Simulation summary

Compound & Symmetry & System & Functional & Remark & Result & measured \\
\hline
Sr8RuPtO12 & R-3 & - & MACE-MPA-0 (machine-learned potential) & without LO-TO splitting & highest Γ-point phonon frequency 540 cm^-1 & - \\
rock-salt LuBi & Fm-3m & -1% uniaxial strain along [001] & PBEsol & without LO-TO splitting & highest Γ-point phonon frequency 129 cm^-1 & - \\
Co$_4$Ir$_3$ & Imm2, orthorhombic & - & SevenNet-0 (machine-learned potential) & not the ground state & bulk modulus K 253 GPa & - \\
In2O3 & Pbca & - & PBEsol & - & V/N 12.5 Å³/atom & In2O3 (R-3c): volume 12.61 Å³/atom (diffraction) \\
Co$_4$WNb$_5$ & P4/mmm, tetragonal & - & r2SCAN+rVV10 & - & calculated energy gap 0.00 eV & - \\
Al$_4$Cu$_3$Ru & P4/mmm, tetragonal & - & r2SCAN & - & ΔE$_f$ -0.39 eV/atom & - \\
C8H6N2O2S4 & P-1 & at 6 GPa & r2SCAN+D3(BJ) & - & calculated E$_g$^dir 0.797 eV & - \\
Au5Zn & P-62m & - & LDA & - & ΔE$_f$ -0.08 eV/atom & - \\